Calculated properties

DFT-r2SCAN run on rutile ZnF2 finished: E_f = -2.60 eV atom⁻¹; vs experiment: formation enthalpy -764 kJ/mol, or -2.64 eV/atom (298 K, thermochemical tables)
non-SCC DFTB (tight binding) run on low cristobalite (SiO2) finished: mean atomic volume = 13.5 A^3/atom; vs experiment: volume 14.11 Å³/atom (10 K, diffraction)
PBE+D3(BJ) run on hexagonal ordered In0.5Ga0.5S [#187], under uniaxial strain of +1.5% in the [0001] direction (remark: without LO-TO splitting) finished: ω_max(Γ) = 333 cm-1
DFT-r2SCAN run on CoAl2 [P-3m1], at 2 GPa finished: DOS within ~0.2 eV of EF = 0.443 states/eV per atom, near-EF spin polarization = -21.18 %, max. atomic spin moment ms = 0.963 Bohr magnetons
PET-OMat-S (machine-learned potential) run on orthorhombic MnCoPdNi intermetallic [#47] finished: E_f = -0.04 eV atom⁻¹
rSCAN run on hexagonal ScNbN2Br2 [#187], in the ScNbN2I2 lattice finished: DOS within ~0.2 eV of EF = 0.860 states/eV per atom
DFT-PBEsol run on tetragonal MgGeO2 [#99] finished: calculated bandgap energy = 1.46 eV
PET-OMat-S (machine-learned potential) run on tetragonal IrRhAl2 intermetallic [#123] (remark: without LO-TO splitting) finished: ω_max(Γ) = 407 cm-1
SCAN run on monoclinic Mo3CrCN3 [#6], at 3 GPa finished: mean atomic volume = 9.5 A^3/atom
DFT-r2SCAN run on inverse spinel NiCo2O4 [#74] finished: max. atomic spin moment ms = 2.500 Bohr magnetons
PBE+D3 run on In3GaAl2N6 [Cm] finished: direction-averaged hole mass mh (harmonic mean) = 0.339 m₀
GW (G0W0@PBE) run on Ga3P2As [P3m1] finished: calculated lowest direct band-gap energy E_dir = 1.803 eV
DFT-PBEsol run on InSbSeTe2, two-dimensional (2D) nanosheet, in the BiSbSeTe2 lattice finished: calculated bandgap energy = 0.55 eV
DFT-r2SCAN run on Pt3Zn3Sb2 [Pmm2] (remark: doubtful: it includes the strain energy of another functional's geometry) finished: E_f = -0.19 eV atom⁻¹
DFT-PBEsol run on chalcopyrite MgSiP2 [I-42d], +1.6% uniaxial strain along [001], other dimensions held (remark: doubtful) finished: static k value = 11.4
DFT (LDA) run on cubic RbAu intermetallic [#221] (remark: without LO-TO splitting) finished: ω_max(Γ) = 85 cm-1